First-principles data

crystal & symmetry & system & functional & remark & theoretical lowest direct bandgap [eV] & observed \\
\hline
Rb₂CuVS₄ & Fddd & on the r2SCAN+rVV10 structure & G0W0@r²SCAN & - & 2.77 & - \\
olivine Cd₂GeO₄ & - & on the r2SCAN structure & r²SCANh & - & 2.58 & - \\
tetragonal PtS & - & on the r2SCAN structure & G0W0@PBE & - & 1.29 & optical gap 0.8 eV (298 K) \\
wurtzite ZnO & - & - & AM05 & - & 0.82 & band gap 3.4 eV \\
scheelite-type BaMoO₄ & I4₁/a & - & PBE0 & - & 6.50 & optical gap 4.5 eV (scheelite, powder, ball-milled 5 h at 500 rpm, crystallite size 24 nm, UV-Vis absorption) \\
CuB₂O₄ & I4̄2d & - & PBEsol & - & 0.69 & optical gap 4.0 eV (roughly, the edge of charge-transfer absorption, at an unstated temperature) \\
alpha-Dy₂S₃ & - & - & vdW-DF2 & 4f levels left out & 1.06 & band gap 1.77 eV (orthorhombic) \\
RuSe₂ & Pa3̄ & on the r2SCAN structure & r²SCAN0 & - & 2.18 & - \\
perovskite NaMgF₃ & Pnma & - & HSE06 & - & 9.25 & - \\
perovskite KCoF₃ & - & - & r²SCANh & - & 3.82 & - \\
corundum-type Rh₂O₃ & - & on the r2SCAN structure & QSGW with the vertex & - & 2.25 & Rh2O3 (III, Pbca): band gap 1.2 eV \\
Ag₂CrO₄ & Pnma & - & PBEsol & - & 1.24 & - \\